* Ba₂F₂IBr (No. 99), superlattice, 1/1 stacking: PET-MAD-S 1.6 (machine-learned potential) volume 27.8 Å³/atom
* NiAuZn₂ (No. 123): MACE-MPA-0 (machine-learned potential) volume 14.1 Å³/atom
* Ca₄AsPO (No. 107), superlattice, 3/3 stacking: PBEsol volume 21.7 Å³/atom
* Ga3AlN2SbP (Cm), 1 + 1 superlattice: LDA volume 17.0 Å³/atom
* HfTiTa2N4 (Pmm2), 2 + 2 superlattice: PET-MAD-S 1.6 (machine-learned potential) volume 10.5 Å³/atom
* ZrSnSe2S2 (P2/m), 4 + 4 superlattice: PBE+D3(BJ) volume 23.8 Å³/atom
* TiTaSiGe (Pmm2): AM05 volume 15.6 Å³/atom
* SiGeTeS₃ (No. 1), superlattice, 1/1 stacking: PET-MAD-S 1.6+D3(BJ) (machine-learned potential) volume 25.5 Å³/atom
* CaCoO2 (P4/mmm): rigid-ion Morse (force field) (remark: doubtful: it relaxed to a cell whose proportions differ from the given one's by over 8%) volume 12.2 Å³/atom
* HfZrTi₂Ge₄ (No. 25), superlattice, 1/1 stacking: PBEsol volume 17.0 Å³/atom
* MoGeSi (No. 63): PET-OMat-S (machine-learned potential) volume 14.4 Å³/atom
* SnPbCSi (No. 25), superlattice, 1/1 stacking: PBEsol volume 22.4 Å³/atom
* Pt3SnPbTeS (R3m), 1 + 1 superlattice: PBE volume 23.7 Å³/atom
* ScInAlGaO₆ (No. 146), superlattice, 1/1 stacking: MACE-MPA-0 (machine-learned potential) volume 10.8 Å³/atom
* BaCaZrNbO₆ (No. 8), superlattice, 1/1 stacking: PBEsol volume 13.7 Å³/atom
* Ge₄SSeTe₂ (No. 6): LDA volume 23.7 Å³/atom
* AlGaNAs (Pmm2): PBE volume 16.7 Å³/atom
* Li4Ag2BiSb (P-4m2), 2 + 2 superlattice: PET-OMat-S (machine-learned potential) volume 19.2 Å³/atom
* InGaAlAs₃ (No. 7), superlattice, 2/2 stacking: PET-OMat-S (machine-learned potential) volume 25.5 Å³/atom
* TaNbGa6 (Cmme), 2 + 2 superlattice: PBE volume 16.1 Å³/atom
* Hf₃Zr₃C₂N₂ (No. 146), superlattice, 1/1 stacking: PBE volume 14.8 Å³/atom
* marcasite-type FeSe₂: PET-OMat-S+D3(BJ) (machine-learned potential) volume 16.0 Å³/atom; vs measured: volume = 16.51 Å³/atom (148 K, diffraction)
* HfScV₂Al₄Sb₄ (No. 21), superlattice, 2/2 stacking: MACE-MPA-0 (machine-learned potential) volume 19.4 Å³/atom
* MnAs (No. 62): PBEsol volume 13.6 Å³/atom